Calculated properties

Nb3GeO8 [P4/mmm, no. 123] by vdW-DF-C09 (remark: doubtful) => average DOS within approximately ±0.4 eV of the Fermi level 0.379 states/eV per atom
L11 CoPt [R-3m] by PBEsol => V/N 13 A^3/atom; vs measured: CoPt (P4/mmm): volume 13.34 Å³/atom (diffraction)
FeNi4CuS8 [F-43m, no. 216] by MACE-MPA-0 (machine-learned potential) => frequency of the lowest Γ-point optical mode (negative values denote imaginary frequencies) 113.6 1/cm
Al5Sb4Bi [R3m, no. 160] by PBE => V/N 31 A^3/atom
Sn2TiSiO8 [P3m1, no. 156] by AM05 => computed band gap 3.1 eV
L12-ordered PtFe3, at 9 GPa by MACE-MPA-0 (machine-learned potential) => frequency of the lowest Γ-point optical mode (negative values denote imaginary frequencies) 141.3 1/cm
Al2PAs [Ima2] by TPSS => hole conductivity effective mass (directional harmonic mean) 0.323 m0
SnPbCl4 [R-3m, no. 166], (11-20) in-plane biaxial strain of -3.6% by PBE => V/N 28 A^3/atom
MoTaS2Se2 [P3m1, no. 156], (0001) in-plane biaxial strain of +3% by rev-vdW-DF2 (remark: doubtful: the average over energy may be far from the value at the Fermi level itself, and can even change the other way) => average DOS within approximately ±0.4 eV of the Fermi level 0.382 states/eV per atom
MnFePd6 [Fm-3m] by PBE => V/N 15 A^3/atom
4H-ZnS [P63mc] by r²SCAN (remark: doubtful: it includes the strain energy of another functional's geometry) => E_form -1.0 eV per atom; vs measured: ZnS (phase not stated): formation enthalpy -48.5 kcal/mol, or -1.05 eV/atom (298 K)
w-BN [P63mc] by PBEsol => elastic modulus C33 1046 GPa, elastic modulus C44 333.1 GPa, Poisson's ratio (Voigt–Reuss–Hill average) 0.123, theoretical Vickers hardness (H_v, empirical model) 58.77 GPa, isotropic aggregate V_P 16.07 km s⁻¹, speed of sound (shear waves, polycrystal) 10.54 km s⁻¹; vs measured: Knoop hardness 3400 kgf/mm² (wurtzite), longitudinal speed of sound 16000 m/s (wurtzite, orientational average, inelastic X-ray scattering), transverse speed of sound 11450 m/s (wurtzite, orientational average, inelastic X-ray scattering); BN (cubic, F-43m): Poisson's ratio 0.12 (polycrystal, 298 K)